Calculated properties

Compound, Symmetry, Case, Method, Remark, Result, measured
ScTe3, Cmcm, -, rev-vdW-DF2, -, density of states within about 0.2 eV of the Fermi level 0.298 states/eV per atom, -
TaMo3Ni2Co2, Fmm2, -, HSE06, -, calculated band gap 0.00 eV, -
Ba2MnP2O8, C2/m, "(001) biaxial strain, ε = +1.6%", HISS, -, net moment 0.38 μB/atom, -
BaLaNO, R3m, "-2.4% biaxial strain in (0001), no Poisson relaxation", r²SCAN, -, "hole mass (harmonic mean over directions) 1.027 m_e; energy relative to the unstrained cell 18.02 meV/atom; mean in-plane stress, positive in tension -6.070 GPa", -
Ta2WTiSe8, P-6m2, -, HSE06+D3(BJ), -, calculated band gap 0.00 eV, -
tantalum pentoxide, C2/m, external pressure of 12 GPa, r²SCAN, -, volume 12.8 Å³/atom, Ta2O5 (Pmmm) at ambient pressure: volume = 12.73 Å³/atom (diffraction)
ordered Sn0.5Ge0.5Te2, P-42c, -, r²SCAN, doubtful: it relaxed to a cell whose proportions differ from the given one's by over 8%, bulk modulus 17 GPa, -
ordered Ge1.5Si1.5N4, R3, +3% strain applied along the [0001] axis, r²SCAN, -, "energy relative to the unstrained cell 12.80 meV/atom; uniaxial stress, positive in tension 13.13 GPa", -
Zr2TiPtSe8, P2/m, external pressure of 2 GPa, r2SCAN+D3(BJ), -, longest distance from Zr to its first shell of neighbours 2.678 Å; change in volume -5.127 %, -
Ti6Ga2S, Fm-3m, -, r²SCAN, doubtful: the gap is so narrow that the bands may be crossed or inverted, calculated band gap 0.14 eV, -
O'3-sodium nickel oxide, -, "(001) biaxial strain, ε = +1.5%", MACE-MPA-0 (machine-learned potential), -, volume 10.5 Å³/atom, unstrained NaNiO2 (C2/m): volume = 9.98 Å³/atom (diffraction)
UBi2O6, P-3m1, "+3% biaxial strain in the (0001) plane, other dimensions held", r²SCAN, without LO-TO splitting, top optical phonon 630 cm-1, -